At the r²SCAN+rVV10 level, MnPd (Pm-3m) (remark: in its own antiferromagnetic order) shows a net magnetic moment of 0.00 μB/atom.

At the PBEsol level, Hf3Si2 (P4/mbm) shows a formation energy of -0.86 eV/atom.

At the r²SCAN level, smithsonite (ZnCO3) (R-3c) shows a bulk modulus of 143 GPa. As measured, it has a bulk modulus of 124 GPa.

According to AM05, corundum-type Ti2O3 has a spin moment of Ti of 0.00 μB.

At the HSE06 level, cotunnite-type BaBr2 (geometry optimized at the r²SCAN+rVV10 level) shows a calculated band gap of 5.34 eV.

At the revPBE level, GdAgGe (P-62m) shows a volume of 22.0 Å³/atom. As measured, it has a volume of 20.92 Å³/atom (diffraction).

According to r²SCAN with independent particles and HSE06's gap, where absorption reaches 1 per μm, zinc-blende BeS (F-43m) (on the r2SCAN structure) (remark: by direct transitions alone, 2.71 eV above the indirect gap) has a calculated optical gap of 6.79 eV. Measurements on it find a band gap of 5.5 eV.

At the r²SCAN level, L12 TaRh3 shows a volume of 14.5 Å³/atom. As measured, it has a volume of 14.38 Å³/atom (diffraction).

At the HSEsol level, Cs2SnI6 (Fm-3m) shows a formation energy of -1.02 eV/atom.

According to r²SCAN+D4, karrooite (MgTi2O5) (Cmcm) has an isotropic shear modulus of 80.0 GPa, an isotropic Young's modulus of 209 GPa, an isotropic Poisson's ratio of 0.306, an elastic constant C11 of 336 GPa, an elastic constant C12 of 160 GPa and an elastic constant C13 of 113 GPa. Experiment gives it a Young's modulus of 250 GPa (298 K).

At the rVV10 level, Cs2SnP2Se6 (P21/c) shows a volume of 33.2 Å³/atom. Experimentally, it has a volume of 32.97 Å³/atom (293 K, diffraction).

At the LAK level, double perovskite Ba2ZnWO6 shows a volume of 13.8 Å³/atom. When Ba2ZnWO6 (Fm-3m) is measured, the volume is 13.37 Å³/atom (diffraction).

According to RPBE, beta-FeSe (P4/nmm) (remark: in its own antiferromagnetic order) has a net magnetic moment of 0.00 μB/atom.

At the RPBE level, BaGa4Se7 (Pc) shows a lattice constant a of 7.884 Å, a lattice constant b of 6.822 Å, a lattice constant c of 15.413 Å and a cell angle β of 120.74 degrees. In the lab, BaGa4Se7 (Pc) shows a = 7.625, b = 6.511, c = 14.702 Å (X-ray diffraction, on the paper's own axes).

According to PBE0, Bi3O4Cl (C2/c) has a calculated band gap of 4.39 eV. When Bi3O4Cl (C2/c) is measured, the band gap is 2.79 eV (powder, indirect).

At the optB86b-vdW level, YCo3B2 (P6/mmm) shows a longitudinal speed of sound of 7.22 km/s, a transverse speed of sound of 4.16 km/s and a Debye temperature of 622 K. In the lab, it shows a Debye temperature of 573 K (calorimetric, specific heat).